Task: estimate the SCAN+rVV10 result for Ba2RuRhGe2 (P-4m2) (-1% uniaxial strain along [100]).
Answer: volume 25.8 Å³/atom

Q: What does LDA give for LiInTe2 (P-3m1) (at 4 GPa)?
A: The lowest optical phonon at the zone centre (negative if imaginary) is 103.4 cm⁻¹.

Task: estimate the PBEsol result for SnWO5 (Amm2, #38).
Answer: volume 14.0 Å³/atom

Task: estimate the r2SCAN+D3(BJ)-ATM result for LiCl (P63/mmc).
Answer: volume 19.2 Å³/atom
Measurements on LiCl (Fm-3m) find a volume of 17.00 Å³/atom (diffraction).

Task: estimate the PBEsol+D3(BJ) result for NaGeO6I (P312, #149).
Answer: electron effective mass 0.53 m_e

Q: What does PBEsol give for Mg2Pd3Sb (P-3m1)?
A: The bulk modulus is 116 GPa.

Task: estimate the PBEsol result for Mo2CoB2 (Immm, #71) (+1% biaxial strain in the (001) plane, other dimensions held) (remark: without LO-TO splitting).
Answer: highest zone-center phonon 618 cm-1

Task: estimate the optB86b-vdW result for CdAl2O4 (Pnma, #62) (remark: doubtful: it includes the strain energy of another functional's geometry).
Answer: formation energy -2.64 eV/atom
Experimentally, CdAl2O4 (cubic) has a formation enthalpy of -1916.9 kJ/mol (298 K).